DFT results

PW91 run on trigonal C2PbSi(11-20) surface in No. 156, 5.1 Å slab finished: electron affinity = 4.17 eV
MEAM (force field) run on CoFe in P21/m finished: volume = 11.4 Å³/atom; vs measured: CoFe (Pm-3m): volume 11.66 Å³/atom (diffraction)
DFT-PBE run on wurtzite MgO(10-10) surface in No. 186, 8.6 Å slab finished: electron affinity = 2.55 eV; vs measured: MgO (Fm-3m): electron affinity 1.2 eV
DFT-PBEsol run on orthorhombic ordered Sn0.5Si0.25Ge0.25O2 in No. 71 finished: volume = 10.7 Å³/atom
PET-OMat-S (machine-learned potential) run on Ge7Sn3 in Imm2 finished: formation energy = 0.04 eV/atom
PBE+D3(BJ) run on 3R-MoS2 in R3m, sheet, 2 layers (remark: doubtful) finished: ionization energy = 5.32 eV; vs measured: MoS2 (2H monolayer, P63/mmc): ionisation energy 6.02 eV (monolayer, UPS)
PBE+D3(BJ) run on monoclinic MoS2TaTe2 in No. 8, ultrathin sheet, 1-layer (remark: doubtful) finished: work function = 4.75 eV
DFT-PBEsol run on triclinic ordered AlSb0.2P0.4As0.4 in No. 1 finished: volume = 23.0 Å³/atom
DFT-r2SCAN run on Fe2P-type FeMnP finished: formation energy = -0.55 eV/atom
HSE06@PBE run on hexagonal IIn2Sb in No. 186, ultrathin sheet, 3-layer-thick film (remark: doubtful) finished: ionization energy = 4.46 eV
DFT (LDA) run on K2PtF6 in P-3m1, Rb substituting for K, 1 in 12 (remark: doubtful: it includes the strain energy of another functional's geometry) finished: substitution energy = 0.03 eV
SevenNet-0 (machine-learned potential) run on L10 NiPt finished: volume = 13.4 Å³/atom